## MgCdS2 in P3m1, no. 156, under biaxial strain of +2% in the (10-10) plane
MS1 results
volume: 24.8 Å3/atom

## ZnAs2 in P-3m1
r2SCAN results
calculated bandgap: 0.00 eV
measured: ZnAs2 (P21/c): band gap = 0.98 eV (300 K, exciton line in transmission plus binding energy)

## ZnGa2S2TeSe in P1, no. 1
HSE06 results
calculated bandgap: 2.50 eV

## Au3Cu in Pmmn
r2SCAN results
heat of formation: -0.01 eV/atom
measured: Au3Cu (phase not stated): formation enthalpy = -16.1 kJ/mol (298 K)

## Sc2CoSiGe in C2/m, no. 12
HSE06 results
calculated bandgap: 0.00 eV

## Bi3SbS3 in P2_1/m, no. 11
HSE06 results
volume: 31.5 Å3/atom

## Ti5Co3 in P4/mmm, at 9 GPa
PET-OMat-S (machine-learned potential) results
volume: 13.3 Å3/atom

## Cr2NiGe in P4/mmm, no. 123
LDA results
volume: 11.2 Å3/atom

## Ti2Zr2O in P4/mmm, no. 123, same cell size and shape as Hf2Zr2O
BEEF-vdW results
bulk modulus K: 85 GPa

## TaNbRu2Cu4 in Pmm2, -2% uniaxial strain along [001]
PBEsol results
electronic DOS in a window of about ±0.2 eV centered on the Fermi energy: 0.656 states/eV per atom
strain energy: 2.133 meV per atom
uniaxial stress σ (positive in tension): -2.594 GPa

## InGa2Se3 in C2/m, no. 12
r2SCAN+D3(BJ) results
heat of formation: -0.63 eV/atom

## RuPtAl2 in Pmmm, no. 47, P4/mmm configuration, 33% heteroatomic pairs
PET-MAD-S 1.6 (machine-learned potential) results
relative energy taking the P4/mmm atomic ordering with 67% unlike-species pairs as zero: 26.06 meV per atom

## C16H4Cl4N4 in P-1, no. 2, under biaxial strain of +0.5% in the (010) plane
PBEsol0 results
calculated bandgap: 2.92 eV

## rutile-type WO2, pressurized to 1.5 GPa
optB88-vdW results
electronic DOS in a window of about ±0.2 eV centered on the Fermi energy: 0.317 states/eV per atom

## La4MnPdN4 in Cmmm, no. 65
r2SCAN-L results
electronic DOS in a window of about ±0.2 eV centered on the Fermi energy: 0.219 states/eV per atom
spin polarisation near the Fermi level: -23.28 %
largest local spin magnetic moment μ_spin: 3.390 μB

## beta-Li3TaO4 in C2/c, at 2.5 GPa
r2SCAN results
a: 8.397 Å
cell length b: 8.425 Å
unit cell dimension c: 9.229 Å
theoretical density: 6.073 g/cm3
mean NN distance: 1.969 Å
shortest center-to-vertex distance in the O coordination polyhedron: 1.881 Å
measured: Li3TaO4 (C2/c): a = 8.508, b = 8.516, c = 9.338 Å (diffraction, on the paper's own axes)

## Sb2CuCS2 in P3m1, no. 156
PBEsol+DMFT results
highest long-lived on-site d-electron moment in the paramagnetic (PM) phase: 0.020 μB
largest instantaneous d-shell magnetic moment: 0.456 μB
mass enhancement m*/m: 1.009

## Nb2PdSe4 in C2/m, no. 12
HSE06 results
calculated bandgap: 0.00 eV

## Fe5Cu3 in R-3m, no. 166
PBEsol results
remark: doubtful
net magnetization: 1.47 μB/atom

## K3MnCl5 in I4/mcm, no. 140, ferromagnetically ordered
HISS results
largest local spin magnetic moment μ_spin: 4.481 μB

## Al7GaP2As6 in Pmm2, no. 25
PET-MAD-S 1.6 (machine-learned potential) results
Debye temperature derived from elastic moduli: 400.7 K

## C4H12Br6O4Ta2 in P-1, no. 2, under biaxial strain of -4.5% in the (001) plane
r2SCAN+D3(BJ) results
remark: doubtful
me*: 4.72 m_e

## Mg2Mn4Se4TeS in Cm, no. 8
M06-SX results
net magnetization: 1.67 μB/atom

## In2Au2Sn3 in I4/mmm, no. 139, +1.5% strain applied along the [010] axis
r2SCAN results
electronic DOS in a window of about ±0.2 eV centered on the Fermi energy: 0.398 states/eV per atom